[PBEsol] Nb2V2PdIn (Cmm2): mean atomic volume = 15.9 Å³ per atom
[PET-MAD-S 1.6 (machine-learned potential)] In4C3 (R-3m), +4.5% uniaxial strain along [11-20]: mean atomic volume = 17.3 Å³ per atom
[r2SCAN] RuRhNiCu (Cmm2): mean atomic volume = 12.7 Å³ per atom
[PET-OMat-S (machine-learned potential)] LuInCu2Te4 (P2/m): mean atomic volume = 27.9 Å³ per atom
[r2SCAN] SrLaZn2Si2 (C2/m): mean atomic volume = 23.1 Å³ per atom
[HSE06+D3] Mo3S4Se2 (Cm), -1.5% biaxial strain in the (001) plane: mean atomic volume = 18.1 Å³ per atom
[PBEsol] Mg4CuSe5 (Immm): mean atomic volume = 19.4 Å³ per atom
[vdW-DF3-opt2] BaPbZn2O2S2 (P3m1): mean atomic volume = 20.3 Å³ per atom
[r2SCAN] NbIrSi (Pnma): mean atomic volume = 14.8 Å³ per atom [experiment: volume = 14.76 Å³/atom (diffraction)]
[BEEF-vdW] In2GeO2 (I4/mmm) (remark: doubtful: it relaxed to a cell whose proportions differ from the given one's by over 8%): mean atomic volume = 18.3 Å³ per atom
[r2SCAN+rVV10] GePS (C2/m): mean atomic volume = 22.4 Å³ per atom
[LDA] Br3F (Cmc21): mean atomic volume = 23.6 Å³ per atom
[PBEsol] GeTeF6 (R-3): mean atomic volume = 19.7 Å³ per atom
[PET-OMat-S (machine-learned potential)] In2Al5P5Sb2 (R3m), +1.5% uniaxial strain along [11-20]: mean atomic volume = 25.1 Å³ per atom
[r2SCAN+rVV10] L12 Fe3Ga, -0.75% uniaxial strain along [111]: mean atomic volume = 11.9 Å³ per atom [experiment: unstrained Fe3Ga (Pm-3m): volume = 12.45 Å³/atom (diffraction)]
[MACE-MPA-0 (machine-learned potential)] ScIrPdB2 (I-4m2): mean atomic volume = 12.3 Å³ per atom